Calculated properties

formula & symmetry & experimental value & functional & result \\
\hline
Pt-Ga-Pb compound Pt6GaPb & P4/mmm, No. 123 & - & r²SCAN & crystal density 18.65 g/cm^3; mean nearest-neighbour distance 2.761 Å; a-axis lattice constant 4.007 Å; lattice constant c 8.024 Å; average distance from the Pb site to its 12 nearest neighbors 2.903 Å \\
PbSb2Te4 & R-3m, No. 166 & a = 4.35, c = 41.712 Å (X-ray diffraction) & rev-vdW-DF2 & crystal density 6.864 g/cm^3; mean nearest-neighbour distance 3.109 Å; a-axis lattice constant 4.393 Å; lattice constant c 41.74 Å; average distance from the Pb site to its 6 nearest neighbors 3.228 Å \\
zinc-blende CuCl & - & density 4.14 g/cm³ (γ, zincblende), a = 5.41 Å (cF8) & GGA-PBE & crystal density 4.116 g/cm^3; mean nearest-neighbour distance 2.350 Å; a-axis lattice constant 5.426 Å; average distance from the Cl site to its 4 nearest neighbors 2.350 Å \\
NbZrSiO6 & P3m1 & - & GGA-PBE & crystal density 5.688 g/cm^3; mean nearest-neighbour distance 1.989 Å; a-axis lattice constant 3.566 Å; lattice constant c 8.171 Å; average distance from the Si site to its 8 nearest neighbors 2.039 Å \\
scandium lutetium aluminum oxide (ScLu2AlO6) & R3, No. 146 & - & GGA-PBE & crystal density 7.269 g/cm^3; mean nearest-neighbour distance 2.018 Å; a-axis lattice constant 5.359 Å; lattice constant c 14.27 Å; average distance from the Lu site to its 6 nearest neighbors 2.230 Å \\
TeSnO4 & Cmmm, No. 65 & - & GGA-PBEsol & crystal density 6.407 g/cm^3; mean nearest-neighbour distance 2.100 Å; a-axis lattice constant 6.967 Å; cell length b 6.982 Å; lattice constant c 3.307 Å; average distance from the Sn site to its 6 nearest neighbors 2.095 Å \\
BaPbFeBiO6 & F-43m, No. 216 & - & GGA-PBEsol & crystal density 8.477 g/cm^3; mean nearest-neighbour distance 2.119 Å; a-axis lattice constant 8.206 Å; average distance from the Pb site to its 12 nearest neighbors 2.907 Å \\
Mo3TiN4 & R-3m & - & GGA-PBEsol & crystal density 8.379 g/cm^3; mean nearest-neighbour distance 2.116 Å; a-axis lattice constant 2.919 Å; lattice constant c 31.57 Å; average distance from the Mo site to its 6 nearest neighbors 2.166 Å \\